First-principles data

* CoF3 in P21/c: r2SCAN+U volumetric mass density 3.90 g/cc [measured: CoF3 (hexagonal, R-3c): density 3.88 g/cm³]
* MnAlN2 in I-42d: r2SCAN formation energy per atom -0.9 eV/atom
* Sr3CaMn2O8 in P4mm: r2SCAN+U calculated E_g 1.2 eV
* As2 Li2 Si1 in C2/c, #15: HSE06 calculated E_g 1.1 eV
* Br1 Cs1 F6 in R-3, #148: HSE06 calculated lowest direct bandgap 5.24 eV
* Sc3Ni3AsP2 in P-62m: PBE V/N 15 Å³/atom
* Ag1 Cl6 Cs2 V1 in P-3m1, #164: r2SCAN+rVV10 (remark: the magnetic order is undecided) largest local moment 1.75 μB, μ_0M 0.08 T, energy of the lowest non-ferromagnetic order relative to the ferromagnetic state 0.0 meV per magnetic atom
* LiMgP in R-3m: LAK calculated lowest direct bandgap 2.98 eV
* CaBe4O5 in Cmc21: r2SCAN V/N 8 Å³/atom
* ZnCoTe2O6 in P21: r2SCAN+U V/N 15 Å³/atom
* Si2B11O10S7 in P-1: r2SCAN+rVV10 net spin moment 0.0 μB per atom
* O2 Si1 in I-42d, #122: r2SCAN0 formation energy per atom -3.1 eV/atom [measured: O2 Si1 (P3121): formation enthalpy -910.9 kJ/mol (298 K, Kubaschewski thermochemical tables)]
* ferripyrophyllite (FeSi2O5(OH)) in P-1, #2: r2SCAN+U volumetric mass density 3.03 g/cc, formation energy ΔE_cp relative to the most competing phases 21 meV/atom [measured: FeSi2O5(OH) (ferripyrophyllite, C2/m): density 3.05 g/cm³ (X-ray density from cell)]
* TiS3 in P21/m: r2SCAN+rVV10 −ΔE_rxn for O2 uptake 5.50 eV per molecule, O2 uptake by weight in the first reaction step 22.2 %
* Ba1 Cs2 Te2 in C2/c, #15: r2SCAN V/N 61 Å³/atom
* AgGa3SiSe2 in R3m: PBE V/N 23 Å³/atom